Calculations on Li2Mn(O2)3 (R-3, no. 148) with r²SCAN+U yield a bulk modulus B0 of 75 GPa.
Calculations on LiBe4N3 (R-3m, no. 166) with r²SCAN yield a bulk modulus B0 of 165 GPa.
In the lab, Ca2SiO4 (P21/c) shows a bulk modulus of 103 GPa (powder). Calculations on beta-Ca2SiO4 with LDA yield a bulk modulus B0 of 119 GPa.
Calculations on Cu2BeSiTe4 (I-42m, no. 121) with r²SCAN+rVV10 yield a bulk modulus B0 of 62 GPa.